r²SCAN gives Y5Mo2O12 (C2/m) a density of 5.50 g/cm³, an energy above competing phases of -34 meV/atom and a cohesive energy of 6.82 eV/atom. r²SCAN gives the (010) surface of B-Ta2O5 (C2/c) a surface energy of 1.17 J/m2. HSE predicts that rucklidgeite (PbBi$_{2}$Te$_{4}$) has a computed least direct gap of 0.94 eV and a computed band gap with spin-orbit coupling of 0.10 eV. Experimentally, it has a band gap of 0.23 eV (an indirect gap, at 17 K, by angle-resolved photoemission, on a single crystal). r²SCAN gives vanadium (V) (Im-3m) a net moment of 0.00 μB/atom. r2SCAN+U predicts that Sr$_{3}$Ti$_{6}$Ta$_{2}$O$_{21}$ (P6$_{3}$/mcm) (remark: the magnetic order is undecided) has a largest atomic moment of 0.15 μB, a magnetisation of 0.06 T and a size of the spin polarisation at Fermi level of 100 %. r²SCAN gives the (1-22) surface of Pd2Ag5Au2 (P-1) a surface energy of 1.02 J/m2. r²SCAN gives CdGaSbTe (R3m) a shear modulus of 23 GPa and a Young's modulus of 58 GPa. r²SCAN gives Ag$_{2}$CuAsSe$_{4}$ (I-4) a volume of 24.3 Å³/atom. r²SCAN gives the (010) surface plane of Fe$_{14}$CoSi (Cmmm) a surface energy of 2.51 J/m2. r²SCAN predicts that Ni3Cu (I4/mmm) has a largest atomic moment of 0.76 μB, a magnetisation of 0.53 T, a size of the spin polarisation at Fermi level of 63 % and a lead of parallel spins over the best other order of 56 meV per magnetic atom. r²SCAN predicts that erbium tantalate (ErTaO$_{4}$) (P2/c) has a density of 9.53 g/cm³ and an energy above competing phases of -69 meV/atom. r2SCAN+rVV10 gives the (010) surface of Na2Cd(SO4)2·2H2O (P21/c) an ionization energy of 6.99 eV. r2SCAN+rVV10 predicts that Y$_{2}$PtSn (Fm-3m) has a net moment of 0.00 μB/atom. PBEsol+DMFT at 600 K predicts that double perovskite LiLa$_{2}$MoO$_{6}$ has a share of one kind of magnetic ion in the states at the poorer edge of the gap by DMFT of 0.00 %. G0W0 from r2SCAN (with r2SCAN's spin-orbit coupling added) gives Sr$_{2}$WO$_{5}$ (C2/m) a computed least direct gap by G0W0 with spin-orbit coupling of 4.66 eV and a computed excess of the least direct gap over the band gap by G0W0 with spin-orbit coupling of 0.00 eV. diffusion Monte Carlo on cohesion (with LDA's fixed nodes) predicts that Sr$_{3}$AsP$_{2}$ (P-62m) has a cohesive energy by diffusion Monte Carlo of 3.62 eV per atom.